Relaxed structures from a DFT study of P on N's site in Ta3N5 (Cmcm)

They can include metastable forms and reference structures, such as a clean host or a free molecule. Learned potentials proposed many of the starting structures, and made any amorphous part.

A periodic cell (N49PTa30, charge +2), relaxed in r2SCAN with forces of up to 0.20 eV/Å left:
80
Lattice="0 -10.2616 0 0 0 10.2984 -9.6807 -5.1308 0" pbc="T T T"
Ta -1.977 -6.652 0.542
Ta -7.753 -11.787 0.565
Ta -3.852 -11.665 0.62
Ta -5.845 -6.523 0.616
Ta -0.001 -1.374 0.612
N -7.759 -7.17 0.744
N -1.929 -2.053 0.743
N -5.833 -12.194 0.76
N -3.873 -7.068 0.75
N -8.194 -9.813 1.183
N -3.844 -9.801 1.198
N -0.015 -9.78 1.211
N -5.847 -4.665 1.207
N -1.489 -4.702 1.177
P -9.678 -10.384 1.92
N -7.773 -12.726 2.515
N -5.821 -7.623 2.549
N -1.921 -7.591 2.498
N -3.86 -2.488 2.547
Ta -3.88 -8.284 2.566
Ta -0.017 -8.269 2.553
Ta -7.774 -8.215 2.624
Ta -5.818 -3.144 2.566
Ta -1.904 -3.099 2.614
N -0.002 -2.291 2.583
N -7.633 -9.797 3.904
N -3.868 -9.811 3.909
N -0.003 -9.759 3.914
N -5.801 -4.678 3.911
N -2.049 -4.671 3.9
N -5.819 -12.268 4.352
N -7.745 -7.113 4.374
N -3.87 -7.142 4.354
N -0.008 -7.121 4.418
N -1.942 -1.991 4.373
Ta -7.751 -11.661 4.532
Ta -3.89 -11.658 4.52
Ta -5.79 -6.522 4.528
Ta -1.941 -6.524 4.535
Ta -0.002 -1.346 4.513
Ta -7.736 -8.918 5.75
Ta -1.948 -3.781 5.743
Ta -3.875 -8.925 5.752
Ta -0.004 -8.89 5.771
Ta -5.812 -3.791 5.751
N -7.736 -13.434 5.9
N -5.8 -8.311 5.907
N -1.948 -8.308 5.904
N -3.881 -3.181 5.905
N -0.001 -3.176 5.887
N -7.773 -10.765 6.355
N -3.888 -10.779 6.357
N -5.802 -5.644 6.362
N -1.926 -5.633 6.351
N -0.004 -0.49 6.364
N -5.816 -12.986 7.731
Ta -7.74 -12.286 7.704
Ta -3.886 -12.307 7.709
N -7.739 -7.881 7.716
N -3.868 -7.859 7.731
N -0.002 -7.848 7.72
Ta -9.671 -7.176 7.682
Ta -5.784 -7.174 7.712
Ta -1.928 -7.153 7.699
N -1.942 -2.751 7.718
N -7.728 -10.783 9.067
N -3.861 -10.781 9.06
N -5.829 -5.642 9.065
N -1.971 -5.646 9.054
N -0.005 -0.517 9.058
N 0.001 -3.172 9.475
N -7.77 -13.429 9.553
Ta -7.777 -8.91 9.597
Ta -3.895 -8.941 9.647
Ta -0.007 -8.947 9.63
N -5.819 -8.336 9.552
N -1.922 -8.288 9.563
Ta -1.917 -3.771 9.593
N -3.871 -3.206 9.553
Ta -5.807 -3.796 9.656

A periodic cell (N49PTa30, charge +1, atomic moments summing to 0.8 μB), relaxed in r2SCAN with forces of up to 0.19 eV/Å left:
80
Lattice="0 -10.2616 0 0 0 10.2984 -9.6807 -5.1308 0" pbc="T T T"
Ta -1.999 -6.655 0.542
Ta -7.764 -11.825 0.577
Ta -3.857 -11.668 0.628
Ta -5.862 -6.525 0.617
Ta -0.012 -1.373 0.599
N -5.823 -12.211 0.743
N -3.892 -7.079 0.743
N -1.929 -2.068 0.737
N -7.767 -7.167 0.756
N -8.191 -9.832 1.193
N -3.831 -9.809 1.211
N -0.048 -9.787 1.214
N -5.847 -4.668 1.209
N -1.478 -4.716 1.184
P -9.671 -10.407 1.923
Ta -0.006 -8.211 2.48
N -1.942 -7.564 2.51
N -7.739 -12.709 2.558
Ta -3.88 -8.274 2.574
Ta -7.777 -8.213 2.626
N -5.825 -7.619 2.553
Ta -5.82 -3.132 2.566
Ta -1.912 -3.095 2.62
N -3.853 -2.471 2.558
N -0.005 -2.303 2.582
N -9.67 -14.867 3.89
N -7.631 -9.798 3.903
N -3.875 -9.807 3.911
N -5.798 -4.673 3.914
N -2.052 -4.667 3.9
N -5.801 -12.27 4.383
N -7.747 -7.11 4.374
N -3.877 -7.138 4.365
N -0.006 -7.112 4.426
N -1.933 -1.986 4.378
Ta -7.742 -11.668 4.521
Ta -3.884 -11.655 4.523
Ta -5.792 -6.517 4.528
Ta -1.931 -6.531 4.528
Ta -0.001 -1.318 4.492
Ta -7.74 -8.925 5.748
Ta -0.001 -8.88 5.749
Ta -1.941 -3.784 5.743
Ta -3.88 -8.921 5.757
Ta -5.803 -3.786 5.753
N -7.733 -13.437 5.902
N -9.678 -8.311 5.887
N -5.805 -8.312 5.905
N -1.95 -8.303 5.897
N -3.871 -3.183 5.914
N -7.757 -10.766 6.358
N -3.875 -10.774 6.364
N -5.803 -5.644 6.364
N -1.925 -5.634 6.352
N -0.004 -0.483 6.352
N -5.809 -12.981 7.732
Ta -7.743 -12.288 7.703
Ta -3.877 -12.305 7.714
N -7.739 -7.885 7.714
N -3.873 -7.863 7.724
N -0.006 -7.845 7.716
Ta -9.663 -7.17 7.673
Ta -5.788 -7.181 7.713
Ta -1.931 -7.159 7.696
N -1.934 -2.748 7.72
N -7.763 -10.794 9.065
N -3.859 -10.778 9.065
N -5.835 -5.647 9.066
N -1.977 -5.647 9.055
N 0 -0.513 9.055
N -7.765 -13.441 9.539
N -9.676 -8.304 9.468
N -5.829 -8.346 9.549
N -3.865 -3.219 9.545
Ta -7.781 -8.932 9.603
Ta -0.012 -8.939 9.644
N -1.93 -8.292 9.552
Ta -1.908 -3.772 9.593
Ta -3.902 -8.939 9.664
Ta -5.798 -3.797 9.655

A periodic cell (N99PTa60, charge +2), relaxed in r2SCAN:
160
Lattice="5.8084 -5.1308 10.2984 5.8084 -5.1308 -10.2984 13.553 5.1308 0" pbc="T T T"
Ta 15.495 -1.357 -9.674
N 13.554 -1.962 -9.54
N 5.812 -4.631 -9.069
Ta 9.671 -3.109 -7.728
Ta 13.55 -3.105 -7.732
N 11.607 -2.432 -7.737
N 15.488 -2.411 -7.727
N 5.811 -4.623 -6.37
N 9.67 -4.644 -6.388
N 13.55 -4.643 -6.381
N 15.498 0.49 -6.378
N 5.812 -1.968 -5.856
N 9.67 -1.973 -5.928
N 13.546 -1.965 -5.92
N 21.295 -1.965 -5.914
N 17.424 -1.948 -5.907
Ta 9.673 -6.499 -5.781
Ta 11.612 -1.361 -5.777
Ta 15.488 -1.361 -5.769
Ta 19.359 -1.356 -5.765
Ta 7.744 -1.36 -5.736
Ta 9.687 -3.759 -4.553
Ta 13.553 -3.749 -4.551
Ta 5.817 -3.743 -4.512
Ta 17.426 -3.738 -4.52
Ta 15.495 1.369 -4.528
N 3.874 -3.151 -4.375
N 7.759 -3.149 -4.377
N 11.615 -3.147 -4.393
N 15.484 -3.148 -4.386
N 19.365 -3.142 -4.382
N 13.558 1.972 -4.394
N 9.693 -5.607 -3.934
N 13.544 -5.602 -3.93
N 7.727 -0.478 -3.913
N 11.609 -0.474 -3.933
N 15.483 -0.48 -3.92
N 19.376 -0.473 -3.924
N 11.614 -7.845 -2.571
Ta 9.694 -7.125 -2.601
Ta 13.541 -7.128 -2.596
N 5.817 -2.695 -2.56
N 9.687 -2.719 -2.56
N 13.552 -2.716 -2.565
N 17.427 -2.683 -2.558
N 21.313 -2.684 -2.566
Ta 3.871 -2.021 -2.561
Ta 7.741 -2.014 -2.559
Ta 11.62 -1.995 -2.582
Ta 15.502 -2.007 -2.569
Ta 19.373 -2.001 -2.573
N 11.618 2.436 -2.575
N 15.492 2.424 -2.571
Ta 13.558 3.098 -2.582
N 9.706 -5.621 -1.223
N 13.505 -5.625 -1.223
N 17.438 -5.608 -1.219
N 21.306 -5.595 -1.232
N 3.863 -0.471 -1.231
N 7.767 -0.488 -1.216
N 11.61 -0.465 -1.231
N 15.485 -0.493 -1.213
N 19.349 -0.475 -1.22
N 3.874 -3.144 -0.752
N 11.621 -3.116 -0.792
N 9.678 1.994 -0.756
N 13.556 1.955 -0.762
Ta 11.619 -8.932 -0.662
N 9.71 -8.262 -0.726
N 13.527 -8.27 -0.737
Ta 9.71 -3.745 -0.688
Ta 13.533 -3.748 -0.688
N 7.762 -3.186 -0.741
N 15.475 -3.192 -0.744
N 19.371 -3.15 -0.746
Ta 5.808 -3.756 -0.611
Ta 17.426 -3.759 -0.616
Ta 21.288 -3.761 -0.635
Ta 7.752 1.373 -0.615
Ta 11.621 1.38 -0.619
Ta 15.482 1.368 -0.612
Ta 9.675 -6.628 0.564
Ta 13.538 -6.631 0.566
Ta 17.434 -6.487 0.622
Ta 3.873 -1.366 0.626
Ta 7.761 -1.372 0.628
Ta 11.616 -1.352 0.623
Ta 15.47 -1.374 0.628
Ta 19.341 -1.357 0.624
Ta 13.554 3.778 0.63
N 15.457 -7.03 0.76
N 5.82 -1.962 0.767
N 9.689 -2.021 0.766
N 13.544 -2.014 0.768
N 17.413 -1.963 0.767
N 21.323 -1.888 0.764
N 11.618 3.178 0.756
N 15.492 3.159 0.757
N 10.149 -4.659 1.206
N 13.116 -4.653 1.206
N 5.79 -4.642 1.231
N 17.434 -4.641 1.229
N 21.306 -4.62 1.211
N 3.866 0.504 1.21
N 7.763 0.483 1.226
N 11.61 0.5 1.228
N 15.47 0.477 1.231
P 11.634 -5.23 1.929
N 9.714 -7.56 2.518
N 13.524 -7.566 2.524
Ta 11.617 -8.261 2.583
Ta 5.806 -3.106 2.575
Ta 9.707 -3.058 2.643
Ta 13.528 -3.056 2.646
Ta 17.423 -3.107 2.578
Ta 21.304 -3.111 2.582
N 7.765 -2.45 2.579
N 15.471 -2.452 2.582
N 3.871 -2.421 2.569
N 19.373 -2.434 2.564
N 11.616 -2.258 2.602
Ta 11.615 2.035 2.573
Ta 15.481 2.021 2.571
N 13.553 2.714 2.578
N 5.813 -4.648 3.921
N 9.574 -4.634 3.927
N 13.666 -4.633 3.934
N 17.423 -4.64 3.922
N 11.62 0.514 3.937
N 15.491 0.49 3.925
N 5.806 -1.964 4.377
N 9.681 -1.956 4.402
N 13.553 -1.956 4.407
N 17.433 -1.959 4.381
N 21.314 -1.973 4.378
Ta 7.725 -1.359 4.532
Ta 15.506 -1.353 4.545
Ta 19.373 -1.368 4.528
Ta 11.616 -1.327 4.549
Ta 9.687 -6.49 4.564
Ta 5.808 -3.771 5.758
Ta 9.672 -3.753 5.781
Ta 13.56 -3.752 5.788
Ta 17.426 -3.753 5.764
Ta 15.491 1.381 5.765
N 3.876 -3.153 5.9
N 7.736 -3.15 5.908
N 11.614 -3.147 5.914
N 15.495 -3.147 5.918
N 9.7 -5.607 6.38
N 11.614 -0.456 6.397
N 15.494 -0.472 6.376
N 19.373 -0.486 6.372
N 9.667 -2.687 7.729
N 13.55 -2.699 7.728
Ta 11.617 -2.008 7.724
Ta 15.495 -2.013 7.726
N 19.366 -0.511 9.075
N 11.61 -3.158 9.547
Ta 9.691 -3.763 9.666

A periodic cell (N99PTa60, charge +1, atomic moments summing to 0.8 μB), relaxed in r2SCAN:
160
Lattice="5.8084 -5.1308 10.2984 5.8084 -5.1308 -10.2984 13.553 5.1308 0" pbc="T T T"
Ta 15.497 -1.354 -9.678
N 13.56 -1.969 -9.549
N 5.792 -4.63 -9.062
Ta 9.675 -3.1 -7.732
Ta 13.553 -3.106 -7.734
N 11.619 -2.421 -7.738
N 15.487 -2.41 -7.73
N 5.813 -4.595 -6.399
N 9.677 -4.642 -6.393
N 13.547 -4.647 -6.385
N 15.487 0.494 -6.382
N 9.687 -1.981 -5.911
N 13.552 -1.973 -5.917
N 21.291 -1.958 -5.921
N 17.425 -1.945 -5.914
Ta 9.67 -6.495 -5.786
Ta 7.745 -1.38 -5.754
Ta 11.614 -1.366 -5.78
Ta 15.488 -1.357 -5.773
Ta 19.357 -1.32 -5.793
Ta 9.691 -3.754 -4.557
Ta 13.558 -3.751 -4.553
Ta 5.816 -3.737 -4.546
Ta 17.43 -3.737 -4.528
Ta 15.488 1.375 -4.53
N 3.87 -3.151 -4.38
N 7.76 -3.15 -4.381
N 11.622 -3.153 -4.388
N 15.488 -3.15 -4.388
N 19.361 -3.141 -4.389
N 13.55 1.972 -4.387
N 9.692 -5.607 -3.939
N 13.554 -5.607 -3.934
N 7.735 -0.485 -3.913
N 11.618 -0.477 -3.931
N 15.481 -0.479 -3.922
N 19.371 -0.467 -3.941
N 11.61 -7.837 -2.574
Ta 9.689 -7.127 -2.607
Ta 13.542 -7.134 -2.598
N 5.815 -2.69 -2.562
N 9.69 -2.725 -2.56
N 13.553 -2.722 -2.564
N 17.424 -2.683 -2.563
N 21.304 -2.683 -2.574
Ta 3.872 -2.023 -2.57
Ta 7.739 -2.02 -2.566
Ta 11.623 -2.001 -2.584
Ta 15.498 -2.008 -2.574
Ta 19.367 -1.996 -2.588
N 11.615 2.44 -2.574
N 15.488 2.428 -2.573
Ta 13.554 3.104 -2.582
N 9.689 -5.624 -1.228
N 13.499 -5.634 -1.227
N 17.443 -5.611 -1.226
N 21.293 -5.596 -1.236
N 3.874 -0.474 -1.235
N 7.77 -0.495 -1.217
N 11.61 -0.472 -1.229
N 15.477 -0.494 -1.215
N 19.335 -0.472 -1.229
N 13.534 -8.279 -0.752
N 19.36 -3.15 -0.754
N 3.869 -3.148 -0.757
N 11.623 -3.126 -0.794
N 9.68 1.987 -0.762
N 13.552 1.953 -0.765
N 9.697 -8.263 -0.739
Ta 9.71 -3.753 -0.689
Ta 13.528 -3.766 -0.686
N 7.76 -3.195 -0.744
N 15.47 -3.199 -0.748
Ta 11.615 -8.917 -0.642
Ta 5.805 -3.755 -0.619
Ta 17.419 -3.764 -0.62
Ta 21.272 -3.759 -0.638
Ta 7.758 1.367 -0.617
Ta 11.621 1.374 -0.617
Ta 15.479 1.369 -0.613
Ta 13.55 -6.658 0.569
Ta 9.645 -6.639 0.559
Ta 17.442 -6.49 0.619
Ta 3.871 -1.364 0.619
Ta 7.76 -1.379 0.623
Ta 11.613 -1.361 0.623
Ta 15.461 -1.375 0.624
Ta 19.322 -1.356 0.616
Ta 13.553 3.788 0.62
N 15.476 -7.043 0.744
N 5.82 -1.962 0.766
N 9.688 -2.037 0.766
N 13.54 -2.025 0.77
N 17.401 -1.965 0.761
N 21.297 -1.896 0.751
N 11.617 3.175 0.754
N 15.489 3.164 0.758
N 10.162 -4.684 1.207
N 13.115 -4.68 1.211
N 5.78 -4.643 1.227
N 17.435 -4.644 1.226
N 21.313 -4.621 1.209
N 3.857 0.5 1.208
N 7.766 0.477 1.224
N 11.607 0.493 1.227
N 15.463 0.477 1.228
P 11.638 -5.26 1.932
Ta 11.616 -8.185 2.498
N 9.678 -7.528 2.538
N 13.559 -7.538 2.551
Ta 5.8 -3.107 2.573
Ta 9.699 -3.068 2.649
Ta 17.422 -3.11 2.58
Ta 21.299 -3.1 2.58
N 7.762 -2.457 2.578
N 15.469 -2.455 2.58
N 3.869 -2.424 2.568
N 19.357 -2.424 2.563
N 11.615 -2.279 2.6
Ta 11.614 2.037 2.57
Ta 15.475 2.026 2.568
N 13.55 2.71 2.574
Ta 13.53 -3.067 2.65
N 5.809 -4.646 3.92
N 9.566 -4.639 3.924
N 13.674 -4.639 3.934
N 17.422 -4.642 3.922
N 11.617 0.511 3.932
N 15.488 0.49 3.921
N 11.618 -7.091 4.444
N 5.804 -1.962 4.375
N 9.679 -1.956 4.395
N 13.552 -1.957 4.402
N 17.424 -1.964 4.385
N 21.296 -1.979 4.394
Ta 9.687 -6.509 4.546
Ta 7.723 -1.361 4.53
Ta 15.503 -1.353 4.542
Ta 19.368 -1.368 4.524
Ta 11.616 -1.331 4.543
Ta 5.804 -3.769 5.76
Ta 9.671 -3.765 5.779
Ta 13.56 -3.768 5.787
Ta 17.423 -3.756 5.766
Ta 15.482 1.385 5.759
N 3.87 -3.153 5.895
N 7.734 -3.155 5.904
N 11.614 -3.155 5.906
N 15.492 -3.15 5.918
N 9.69 -5.611 6.377
N 11.617 -0.459 6.389
N 15.49 -0.47 6.372
N 19.358 -0.484 6.372
N 9.672 -2.689 7.722
N 13.551 -2.703 7.725
Ta 11.619 -2.011 7.716
Ta 15.491 -2.013 7.721
N 19.371 -0.5 9.078
N 11.618 -3.165 9.541
Ta 9.701 -3.765 9.662

A periodic cell (N49PTa30, charge +2), relaxed in HSE06 with forces of up to 0.11 eV/Å left:
80
Lattice="0 -10.2616 0 0 0 10.2984 -9.6807 -5.1308 0" pbc="T T T"
Ta -1.982 -6.655 0.545
Ta -7.757 -11.792 0.568
Ta -3.855 -11.672 0.618
Ta -5.847 -6.528 0.613
Ta -0.004 -1.377 0.61
N -7.761 -7.18 0.747
N -1.931 -2.064 0.745
N -5.836 -12.207 0.762
N -3.875 -7.08 0.751
N -8.195 -9.815 1.181
N -3.853 -9.806 1.192
N -0.019 -9.785 1.205
N -5.843 -4.669 1.199
N -1.491 -4.704 1.175
P -9.677 -10.375 1.928
N -7.776 -12.734 2.513
N -5.826 -7.626 2.548
N -1.92 -7.596 2.495
N -3.858 -2.49 2.547
Ta -3.884 -8.288 2.564
Ta -0.018 -8.28 2.558
Ta -7.781 -8.221 2.625
Ta -5.819 -3.147 2.563
Ta -1.902 -3.107 2.615
N -0.004 -2.293 2.584
N -7.639 -9.795 3.916
N -3.869 -9.811 3.914
N -0.005 -9.764 3.92
N -5.803 -4.678 3.917
N -2.047 -4.67 3.913
N -5.821 -12.275 4.347
N -3.869 -7.148 4.349
N -7.746 -7.122 4.37
N -0.008 -7.13 4.416
N -1.943 -2 4.37
Ta -7.754 -11.66 4.537
Ta -3.892 -11.659 4.522
Ta -5.79 -6.523 4.53
Ta -1.938 -6.525 4.538
Ta -0.004 -1.351 4.518
Ta -7.734 -8.914 5.748
Ta -3.872 -8.92 5.746
Ta -5.811 -3.786 5.745
Ta -1.947 -3.778 5.741
Ta -0.003 -8.888 5.767
N -7.735 -13.423 5.904
N -9.679 -8.298 5.892
N -5.798 -8.3 5.909
N -1.946 -8.297 5.907
N -3.879 -3.17 5.907
N -7.774 -10.762 6.349
N -3.888 -10.775 6.349
N -1.917 -5.632 6.345
N -5.799 -5.64 6.353
N -0.003 -0.489 6.358
N -5.815 -12.98 7.731
Ta -7.739 -12.279 7.706
Ta -3.886 -12.299 7.707
N -7.736 -7.875 7.719
N -3.864 -7.854 7.732
N 0 -7.847 7.719
Ta -9.669 -7.172 7.683
Ta -5.779 -7.167 7.71
Ta -1.923 -7.147 7.701
N -1.941 -2.746 7.72
N -7.734 -10.782 9.077
N -3.861 -10.778 9.066
N -5.825 -5.639 9.07
N -1.97 -5.645 9.065
N 0 -0.523 9.066
N -7.771 -13.423 9.548
N -9.679 -8.303 9.471
N -5.818 -8.327 9.545
N -3.871 -3.197 9.546
Ta -0.004 -8.953 9.623
Ta -7.775 -8.906 9.595
N -1.917 -8.281 9.559
Ta -1.917 -3.767 9.591
Ta -3.895 -8.94 9.65
Ta -5.805 -3.795 9.659

A periodic cell (N49PTa30, charge +1, net moment 1 μB), relaxed in HSE06 with forces of up to 0.14 eV/Å left:
80
Lattice="0 -10.2616 0 0 0 10.2984 -9.6807 -5.1308 0" pbc="T T T"
Ta -2.012 -6.664 0.546
Ta -7.767 -11.838 0.589
Ta -3.859 -11.676 0.624
Ta -5.868 -6.532 0.613
Ta -0.014 -1.373 0.599
N -5.818 -12.237 0.748
N -3.902 -7.102 0.74
N -1.931 -2.083 0.74
N -7.772 -7.181 0.757
N -8.192 -9.84 1.193
N -3.842 -9.816 1.202
N -0.05 -9.79 1.206
N -5.842 -4.677 1.203
N -1.474 -4.729 1.184
P -9.667 -10.402 1.935
Ta -0.007 -8.191 2.447
N -1.959 -7.554 2.516
N -7.721 -12.711 2.57
Ta -3.885 -8.275 2.572
Ta -7.784 -8.22 2.63
N -5.834 -7.618 2.553
Ta -5.818 -3.135 2.566
Ta -1.908 -3.103 2.627
N -3.845 -2.471 2.559
N -0.007 -2.308 2.585
N -9.667 -14.866 3.889
N -7.637 -9.796 3.918
N -3.877 -9.805 3.917
N -5.796 -4.673 3.922
N -2.049 -4.664 3.915
N -5.796 -12.274 4.381
N -7.751 -7.118 4.37
N -3.883 -7.146 4.366
N -0.007 -7.11 4.418
N -1.932 -1.993 4.373
Ta -7.745 -11.671 4.526
Ta -3.882 -11.653 4.527
Ta -5.795 -6.517 4.531
Ta -1.931 -6.534 4.527
Ta -0.001 -1.308 4.492
Ta -9.678 -14.005 5.728
Ta -7.741 -8.922 5.746
Ta -5.801 -3.778 5.747
Ta -1.937 -3.782 5.741
Ta -3.878 -8.912 5.751
N -7.73 -13.424 5.903
N -9.677 -8.301 5.897
N -5.806 -8.302 5.91
N -1.948 -8.29 5.9
N -3.866 -3.173 5.917
N -1.917 -5.632 6.346
N -0.005 -0.477 6.344
N -7.757 -10.763 6.353
N -3.871 -10.769 6.356
N -5.803 -5.639 6.356
N -5.806 -12.977 7.733
Ta -7.742 -12.282 7.705
Ta -3.877 -12.301 7.71
N -7.738 -7.875 7.719
N -3.872 -7.856 7.727
N -0.004 -7.838 7.717
Ta -9.662 -7.163 7.672
Ta -5.785 -7.173 7.709
Ta -1.923 -7.153 7.695
N -1.932 -2.742 7.725
N -7.762 -10.795 9.078
N -3.864 -10.782 9.071
N -1.981 -5.65 9.068
N -5.831 -5.646 9.072
N 0.001 -0.518 9.066
N -7.763 -13.435 9.535
N -9.675 -8.31 9.464
N -5.831 -8.342 9.54
N -1.932 -8.291 9.547
N -3.862 -3.213 9.537
Ta -7.782 -8.934 9.598
Ta -0.009 -8.94 9.639
Ta -1.906 -3.772 9.591
Ta -3.907 -8.944 9.664
Ta -5.793 -3.798 9.659

A periodic cell (N49PTa30, charge +2), relaxed in DD-RSH-CAM with forces of up to 0.14 eV/Å left:
80
Lattice="0 -10.2616 0 0 0 10.2984 -9.6807 -5.1308 0" pbc="T T T"
Ta -1.995 -6.651 0.544
Ta -7.741 -11.788 0.567
Ta -3.849 -11.673 0.62
Ta -5.851 -6.528 0.614
Ta -0.003 -1.375 0.612
N -7.763 -7.181 0.748
N -1.928 -2.065 0.747
N -5.829 -12.209 0.764
N -3.882 -7.083 0.753
N -8.197 -9.816 1.179
N -3.851 -9.807 1.191
N -0.019 -9.782 1.204
N -5.846 -4.67 1.199
N -1.491 -4.705 1.174
P -9.678 -10.372 1.922
N -7.776 -12.735 2.512
N -5.827 -7.629 2.548
N -1.921 -7.598 2.494
N -3.856 -2.493 2.547
Ta -3.885 -8.292 2.564
Ta -0.019 -8.283 2.56
Ta -7.782 -8.223 2.626
Ta -5.818 -3.151 2.563
Ta -1.9 -3.108 2.617
N -0.004 -2.291 2.586
N -7.643 -9.797 3.917
N -3.869 -9.813 3.915
N -0.004 -9.763 3.922
N -5.803 -4.679 3.918
N -2.043 -4.671 3.913
N -5.821 -12.276 4.345
N -3.869 -7.149 4.348
N -7.747 -7.124 4.37
N -0.008 -7.131 4.416
N -1.943 -2.002 4.369
Ta -7.754 -11.661 4.535
Ta -3.891 -11.66 4.521
Ta -5.79 -6.523 4.529
Ta -1.938 -6.526 4.537
Ta -0.004 -1.351 4.518
Ta -3.873 -8.92 5.747
Ta -5.811 -3.786 5.746
Ta -1.947 -3.778 5.742
Ta -7.734 -8.915 5.75
Ta -0.003 -8.887 5.77
N -7.734 -13.423 5.905
N -9.679 -8.296 5.895
N -5.798 -8.3 5.91
N -1.946 -8.297 5.909
N -3.879 -3.17 5.909
N -7.774 -10.762 6.348
N -3.888 -10.774 6.348
N -1.918 -5.632 6.344
N -5.799 -5.639 6.352
N -0.003 -0.488 6.358
N -5.814 -12.979 7.731
Ta -7.738 -12.277 7.706
Ta -3.885 -12.298 7.707
N -7.737 -7.874 7.719
N -3.865 -7.853 7.732
N 0 -7.844 7.719
Ta -9.669 -7.17 7.684
Ta -5.779 -7.165 7.71
Ta -1.924 -7.144 7.701
N -1.941 -2.745 7.72
N -7.726 -10.78 9.075
N -3.86 -10.778 9.066
N -5.826 -5.639 9.07
N -1.975 -5.643 9.062
N 0 -0.521 9.067
N -7.771 -13.42 9.549
N -9.679 -8.302 9.47
N -5.819 -8.326 9.544
N -3.87 -3.196 9.545
Ta -0.005 -8.952 9.618
Ta -7.776 -8.906 9.594
Ta -3.897 -8.94 9.648
N -1.918 -8.278 9.561
Ta -1.918 -3.766 9.589
Ta -5.804 -3.795 9.657

A periodic cell (N49PTa30, charge +1, net moment 1 μB), relaxed in DD-RSH-CAM with forces of up to 0.12 eV/Å left:
80
Lattice="0 -10.2616 0 0 0 10.2984 -9.6807 -5.1308 0" pbc="T T T"
Ta -2.023 -6.657 0.542
Ta -7.749 -11.829 0.581
Ta -3.854 -11.675 0.626
Ta -5.87 -6.53 0.614
Ta -0.013 -1.372 0.601
N -5.814 -12.233 0.747
N -3.905 -7.099 0.743
N -1.928 -2.083 0.742
N -7.773 -7.18 0.761
N -8.194 -9.839 1.19
N -3.838 -9.816 1.202
N -0.05 -9.787 1.208
N -5.846 -4.676 1.201
N -1.476 -4.727 1.181
P -9.669 -10.399 1.928
Ta -0.009 -8.207 2.469
N -1.953 -7.561 2.509
N -7.731 -12.715 2.56
Ta -3.886 -8.281 2.572
Ta -7.785 -8.222 2.632
N -5.833 -7.622 2.553
Ta -5.819 -3.138 2.564
Ta -1.908 -3.104 2.628
N -3.845 -2.475 2.559
N -0.007 -2.306 2.587
N -9.668 -14.869 3.896
N -7.642 -9.798 3.916
N -3.877 -9.808 3.917
N -5.797 -4.675 3.921
N -2.046 -4.667 3.914
N -5.799 -12.277 4.378
N -7.75 -7.119 4.369
N -3.881 -7.148 4.362
N -0.007 -7.116 4.422
N -1.932 -1.996 4.374
Ta -7.744 -11.673 4.522
Ta -3.883 -11.655 4.525
Ta -5.793 -6.518 4.529
Ta -1.93 -6.535 4.527
Ta -0.001 -1.315 4.494
Ta -9.679 -14.006 5.738
Ta -7.741 -8.924 5.748
Ta -5.802 -3.779 5.748
Ta -1.939 -3.782 5.743
Ta -3.879 -8.914 5.752
N -7.731 -13.425 5.905
N -9.677 -8.301 5.899
N -5.806 -8.302 5.909
N -1.949 -8.291 5.903
N -3.868 -3.173 5.919
N -1.919 -5.633 6.345
N -0.005 -0.479 6.346
N -7.757 -10.765 6.35
N -3.873 -10.77 6.355
N -5.803 -5.639 6.355
N -5.806 -12.976 7.733
Ta -7.741 -12.28 7.705
Ta -3.877 -12.297 7.71
N -7.738 -7.875 7.718
N -3.872 -7.857 7.726
N -0.004 -7.836 7.718
Ta -9.66 -7.162 7.674
Ta -5.784 -7.172 7.709
Ta -1.925 -7.151 7.696
N -1.932 -2.741 7.724
N -7.755 -10.791 9.073
N -3.862 -10.779 9.071
N -9.679 -5.646 9.067
N -5.832 -5.646 9.071
N -1.986 -5.646 9.064
N -7.763 -13.43 9.536
N -9.675 -8.306 9.464
N -5.831 -8.339 9.539
N -1.93 -8.285 9.55
N -3.861 -3.211 9.535
Ta -7.782 -8.931 9.598
Ta -0.009 -8.94 9.636
Ta -1.906 -3.77 9.59
Ta -3.907 -8.942 9.663
Ta -5.792 -3.798 9.655
